Calculated properties

With PBEsol, we obtain for the (100) surface of Ga3AsP2 (space group Cmc21) (5.8 Å film) a theoretical band gap of 0.94 eV. With PBEsol, we obtain for a (110)-oriented MgZnO2 surface (space group P4/mmm) (4.2 Å thick film) a surface energy of 0.85 J/m^2. With PBE, we obtain for a (001)-oriented MgAg2 surface (space group Cmcm) (7.1 Å thick film) a theoretical band gap of 0.00 eV. With PBE, we obtain for a (10-10)-oriented Ta2VC3 surface (space group P-3m1) (8.1 Å thick film) a surface energy of 3.24 J/m^2. Calculations on a sheet of BiSbI6 with PET-OMat-S (machine-learned potential) yield an enthalpy of formation of -0.57 eV per atom. With LDA, we obtain for a (100)-oriented GaAl5As6 surface (space group C2/m) (6.7 Å thick film) (remark: doubtful) a near-Fermi-level density of states (DOS, window half-width ≈ 0.2 eV) of 0.197 states/eV per atom. Calculations on HgCd2S2Se (space group P3m1) with Stillinger-Weber (force field) yield a V/N of 25.9 Å^3/atom. With HSE06, we obtain for In substituting for Fe (site 2 of 3) in MnFe5Se6 (space group P-3m1) (20% In) a total magnetic moment per cell of 5.474 μ_B and a largest atomic spin magnetic moment of 4.088 μ_B. With PBEsol, we obtain for Na4Se5S (space group Cm) (remark: doubtful) a m_e* of 0.35 m0. With PBEsol, we obtain for CrSn2 (space group P6422) (remark: without LO-TO splitting) a highest phonon wavenumber at q = 0 (without LO–TO splitting) of 190 1/cm. Calculations on neutral antisite Te on the P sublattice in a sheet of TiZrPTe2 (supercell of 35 atoms) with PBEsol yield a work function φ of 5.01 eV. With LDA, we obtain for SnPbGe2 (space group Pm) a V/N of 28.1 Å^3/atom. With PBE+D4, we obtain for a (110)-oriented NaCl-type sodium bromide surface (6.4 Å thick film) a theoretical E_g^dir of 3.403 eV. When bulk NaBr (Fm-3m) is measured, the optical gap is 6.7 eV (lowest absorption peak). With LDA, we obtain for the (001) surface of galena (PbS) (space group Fm-3m) (14.9 Å film) a theoretical E_g^dir of 0.737 eV. Experiment gives bulk PbS (rocksalt, Fm-3m) a smallest direct gap of 0.41 eV (300 K, direct). Calculations on 3R-molybdenum ditelluride with r²SCAN (remark: doubtful: it includes the strain energy of another functional's geometry) yield an enthalpy of formation of -0.32 eV per atom. Experimentally, MoTe2 (P21/m) has a formation enthalpy of -84 kJ/mol (powder, 298.15 K, quoted from O'Hare and Hope). Calculations on NdTaO4 (neodymium tantalate) (space group P2/c) with PBEsol yield a length of lattice vector a of 5.208 Å, a unit-cell parameter b of 5.577 Å, a cell length c of 5.383 Å, a ρ of 8.330 g/cm³, an average nearest-neighbour interatomic distance of 1.997 Å and a conventional unit-cell parameter β of 97.14 °. Experimentally, it has a = 5.244, b = 5.597, c = 5.428 Å (X-ray diffraction, on the paper's own axes). With PBEsol, we obtain for Ag3Sb (space group Pmm2) a near-Fermi-level density of states (DOS, window half-width ≈ 0.4 eV) of 0.285 states/eV per atom. Calculations on a (110)-oriented WGeSi surface (space group I4mm) (9.2 Å thick film) with PBE yield a work function φ of 4.22 eV. Calculations on a neutral O vacancy in anatase HfO2 (space group I41/amd) (30-atom cell) with PBEsol yield a theoretical maximum gap around the Fermi energy of 2.901 eV and a theoretical energy gap between occupied and unoccupied states of 1.220 eV. Experiment gives undoped HfO2 (monoclinic, P21/c) a band gap of 5.8 eV. Calculations on a neutral missing O atom in MgO (magnesium oxide) (32-atom cell, O-rich growth conditions) with AM05 (remark: doubtful: it includes the strain energy of another functional's geometry) yield an E_form of 6.98 eV. With r²SCAN, we obtain for a substitutional Cr impurity at the Ni site in ilmenite-type nickel titanate (on 1 of 8 sublattice sites) (remark: not the ground state) a substitution energy of -1.55 eV. With HSE06@PBE, we obtain for a freestanding sheet of PbSnO2 (space group P4/nmm) (2 layers thick) a VBM depth below vacuum of 5.89 eV. With PBE, we obtain for TiTaSi2 (space group R-3m) a length of lattice vector a of 3.611 Å, a cell length c of 17.85 Å, a ρ of 7.041 g/cm³, an average nearest-neighbour interatomic distance of 2.552 Å and a smallest interatomic separation of 2.542 Å. With PET-MAD-S 1.6 (machine-learned potential), we obtain for a substitutional Li impurity at the Mg site (7-fold site) in Mg3Sb2 (magnesium antimonide) (space group P-3m1) (on 1 of 18 sublattice sites) a substitution energy of -0.11 eV. With LDA, we obtain for bcc iron (space group Im-3m) (remark: doubtful: the cell isn't fully relaxed) a V/N of 10.5 Å^3/atom. When it is measured, the volume is 11.73 Å³/atom (diffraction). Calculations on the (111) surface of Ru (space group Fm-3m) (6.5 Å film) with revPBE yield a work function φ of 4.89 eV. As measured, Ru (hexagonal close packed, P63/mmc) has a work function of 4.71 eV. Calculations on a freestanding sheet of SnGeSe2 with PBEsol (remark: doubtful) yield a VBM depth below vacuum of 4.55 eV. Calculations on a (010)-oriented Sr2CN2Cl2 surface (space group C2/m) (10.6 Å thick film) with PET-OMat-S (machine-learned potential) yield a surface energy of 0.42 J/m^2. With r2SCAN+SOC, we obtain for a substitutional Bi impurity at the As site (site 2 of 3) in Ga5AlP3As3 (space group Pm) (on 1 of 6 sublattice sites) (remark: doubtful: it includes the strain energy of another functional's geometry) a substitution energy of 1.80 eV. With WC, we obtain for a (110)-oriented PbSn surface (space group Pmma) (11.8 Å thick film) a work function φ of 3.87 eV. Calculations on a substitutional Nb impurity at the Ta site (site 2 of 3) in HfTa2C3 (space group P2/m) (with 25% niobium) with LAK yield a near-Fermi-level density of states (DOS, window half-width ≈ 0.4 eV) of 0.263 states/eV per atom. Calculations on a substitutional Ta impurity at the Hf site (site 2 of 2) in Hf3ZrO8 (space group Pmm2) (on 1 of 6 sublattice sites) with PBE0 yield a theoretical maximum gap around the Fermi energy of 4.137 eV, a theoretical energy gap between occupied and unoccupied states of 1.989 eV, a total magnetic moment per cell of 0.996 μ_B and a largest atomic spin magnetic moment of 0.742 μ_B.